DFT results

Compound  Space group  System  Theory  Volume [Å³/atom]  experiment
rhombohedral lithium silver niobium oxide LiAgNb2O6  R3  biaxially strained by +2.4% in the (0001) plane  PET-OMAD-S (machine-learned potential)  12.4  -
rhombohedral gallium phosphide GaP  R-3m  -  r2SCAN+D4  20.1  GaP (F-43m): volume 20.24 Å³/atom (diffraction)
tetragonal In5As4Sb  I-4m2  -  DFT (PBEsol)  29.4  -
tetragonal indium gallium telluride In3GaTe4  I422  -  optB88-vdW  33.0  -
HfTi3Si4  Pm  -  MACE-MPA-0 (machine-learned potential)  15.4  -
tetragonal hafnium zirconium oxide HfZr4O10  I4/mmm  biaxially strained by -0.75% in the (001) plane  DFT (PBEsol)  10.7  -
W4S7Se  Pm  -  PBE+D3(BJ)  17.7  -
orthorhombic Ti2CN  Pmmn  +0.8% uniaxial strain parallel to [100]  GFN1-xTB (tight binding)  9.6  -
hexagonal tungsten silicide WSi  P-6m2  -  DFT (PBEsol)  14.7  -
cubic TiGe2TaO6  Fm-3m  -  DFT (PBEsol)  12.0  -
TiO2-II  Pbcn  -  DFT (PBE)  10.5  TiO2 (P42/mnm): volume 10.41 Å³/atom (diffraction)
tetragonal sodium magnesium arsenide NaMgAs  P4/nmm  -0.5% uniaxial strain parallel to [100]  PET-OMat-S+D3(BJ) (machine-learned potential)  21.9  unstrained NaMgAs (P4/nmm): volume 23.26 Å³/atom (diffraction)
Cu7Al  R-3m  -1.6% biaxial strain in the (11-20) plane  DFT (PBEsol)  11.6  -
trigonal magnesium cadmium tin oxide Mg4CdSnO6  P-3m1  -  DFT (PBE)  11.7  -
tetragonal Ca4SbAs  I4mm  -  PBE+D3  29.1  -
monoclinic niobium cobalt nickel silicide NbCo4Ni3Si4  Pm  -  DFT (PBE)  11.6  -